Simulation summary

Ge2SSe3Sn2 (R3m, #160) (+1.5% uniaxial strain along [11-20], other dimensions held) was studied in HSE06, where its calculated smallest direct gap equals 0.523 eV, its energy relative to the unstrained cell equals 1.518 meV/atom and its uniaxial stress, positive in tension equals 1.269 GPa.
Cd2InLiS4 (I-42m, #121) was studied in HISS, where its calculated smallest direct gap equals 3.243 eV, its hole mass (harmonic mean over directions) equals 0.501 m_e, its shear modulus (Hill average) equals 19.41 GPa, its Young's modulus (Hill average) equals 51.71 GPa, its elastic constant C11 equals 64.55 GPa and its elastic constant C12 equals 42.09 GPa.
Within LDA, Br2Ge (P212121, #19) is found to have a calculated smallest direct gap of 1.571 eV.
Experimentally, GaAl3N4 (alloy, P63mc) has a band gap of 5.2 eV (film, doped, 295 K, photoluminescence). Within PBEsol, GaAl3N4 (Amm2) (+1% uniaxial strain along [100]) is found to have a calculated smallest direct gap of 3.203 eV.
KLuO2 (P63/mmc) was studied in PBEsol0, where its calculated smallest direct gap equals 6.010 eV.
CaZn3SeTeS2 (Pmm2) was studied in LDA, where its calculated smallest direct gap equals 1.010 eV.
O4SnTi (Cmmm, #65) (on the lattice of HfSnO4) was studied in DD-RSH-CAM, where its calculated smallest direct gap equals 3.965 eV.
Within HSEsol, Al2In2P3As (P3m1) is found to have a calculated smallest direct gap of 2.084 eV.